DFT results

## ordered Ti$_2$HfIr$_2$CoAl$_{1.5}$Ga$_{0.5}$ [Fmm2, #42]
PET-OMat-S (machine-learned potential) results
remark: doubtful: it relaxed to a cell whose proportions differ from the given one's by over 8%
formation energy per atom: -0.66 eV per atom

## Ag$_3$Ni$_2$PtO$_6$ [C2/m, #12]
hybrid DFT (HSE06) results
largest on-site spin moment: 1.502 μB

## Sn$_2$CdTe$_3$ [I4/mmm, #139], (1 0 0) surface plane, 4.4 Å film
DFT (PBEsol) results
valence band maximum below the vacuum level: 4.87 eV

## AlMoTiC [P6$_3$mc, #186], (11$\bar{2}$0) surface plane, 6.0 Å film
HISS results
remark: doubtful: it includes the strain energy of another functional's geometry
surface energy per unit area: 2.81 J m⁻²

## AlCo$_2$Si, slab model of the (110) surface, about 8 Å thick (on the ordered crystal's own axes), with Zn for the outermost Al
hybrid DFT (HSE06) results
net magnetization: 0.45 Bohr magnetons per atom

## Ti2VSi2Ge [Cmmm], (010) surface, 8.6 Å film
hybrid DFT (HSE06) results
average DOS within approximately ±0.2 eV of the Fermi level: 0.388 states/eV per atom

## Te [Pm$\bar{3}$m, #221]
DFT (LDA) results
V/N: 30.7 Å³/atom
measured: Te (P3121): volume = 33.99 Å³/atom (diffraction)

## CaAuBi [F-43m], (110) surface, 19.4 Å film
vdW-DF-cx results
average DOS within approximately ±0.2 eV of the Fermi level: 0.175 states/eV per atom

## ZnSr$_2$Ba [P4mm, #99], (1 1 0) surface plane, 11.4 Å film
hybrid DFT (HSE06) results
computed energy band gap: 0.00 eV

## AgZr$_4$Hf [P4/mmm, #123], point defect V$_{Hf}^{0}$, 24-atom cell
DFT (PBEsol) results
average DOS within approximately ±0.4 eV of the Fermi level: 1.101 states/eV per atom

## InAl3P2Sb2 [P3m1], (11-20) surface, 4.2 Å film
HISS+SOC results
remark: doubtful: it includes the strain energy of another functional's geometry
surface energy per unit area: 0.53 J m⁻²

## In3GaAl4N8 [P-4]
DFT (LDA) results
computed maximum gap around the Fermi energy: 1.759 eV
computed energy of the lowest unoccupied state relative to the highest occupied state: 1.759 eV

## CdCa$_2$Sb$_2$ [Pnma, #62], (0 1 0) surface plane, 6.9 Å film
HISS+SOC results
EA: 3.64 eV

## BaFe2B2O7 [R32], S substituting for O (2-fold site), 1 in 28
mBEEF results
remark: not the ground state
net magnetic moment of the simulation cell (spin only): 40 μB
largest on-site spin moment: 4.112 μB

## Mg5ZnGa2 [P63/mmc], Cu substituting for Zn, 1 in 6
N12 results
remark: doubtful: it includes the strain energy of another functional's geometry
substitutional energy: -0.30 eV

## orthorhombic barium neodymium cobalt oxide BaNd₂CoO₅ [Immm, orthorhombic], (100) surface, d_slab = 3.7 Å
PBEsol+DMFT results
largest long-lived d-shell local moment in the paramagnetic state: 2.860 μB
max. instantaneous d moment: 2.894 μB

## Ga$_6$Mn$_5$ [Immm, #71], (0 0 1) surface plane, 5.9 Å film
DFT (PBEsol) results
remark: doubtful
spin polarization near E$_F$: -13.60 %

## V$_3$C [Pnma, #62]
DFT (PBEsol) results
average DOS within approximately ±0.4 eV of the Fermi level: 0.804 states/eV per atom
Voigt–Reuss–Hill shear modulus: 89.21 GPa
aggregate Young's modulus Y (VRH): 239.2 GPa
Poisson's ratio (Hill): 0.341
longitudinal sound speed in the polycrystalline material: 7.590 km s⁻¹
transverse wave speed c$_T$ in a polycrystalline solid: 3.730 km s⁻¹

## SnCsS$_3$ [P$\bar{1}$, #2], (1 1 0) surface plane, 14.4 Å film
HISS results
valence band maximum below the vacuum level: 6.26 eV

## Al$_4$GaAg$_2$ [R$\bar{3}$m, #166], (11$\bar{2}$0) surface plane, 6.0 Å film
SevenNet-0 (machine-learned potential) results
surface energy per unit area: 0.69 J m⁻²

## ordered Ga$_{0.25}$Al$_{0.75}$Sb [I$\bar{4}$2m, #121], point defect Bi$_{Sb}$, 1 in 20
hybrid DFT (HSE06) results
computed maximum gap around the Fermi energy: 1.393 eV
computed energy of the lowest unoccupied state relative to the highest occupied state: 1.393 eV

## Ta2Zn3Al3 [Pmmm]
rev-vdW-DF2 results
average DOS within approximately ±0.4 eV of the Fermi level: 0.335 states/eV per atom

## ordered In$_{0.25}$Ga$_{0.75}$Se [Pmm2, #25], point defect Sb$_{Se}$ (site 2 of 4), 1 in 16
N12 results
computed energy of the lowest unoccupied state relative to the highest occupied state: 0.000 eV

## In$_3$Se$_2$ [R$\bar{3}$m, #166], (10$\bar{1}$1) surface plane, 3.5 Å film
hybrid DFT (HSE06) results
average DOS within approximately ±0.2 eV of the Fermi level: 0.377 states/eV per atom